rock-salt CaO (Fm-3m) by SCAN+rVV10 → volume 14 Å3/atom [measured: volume 13.95 Å³/atom (298 K, diffraction)]
Zr<sub>4</sub>N<sub>2</sub>SbS (No. 187) by r²SCAN+SOC → volume 16 Å3/atom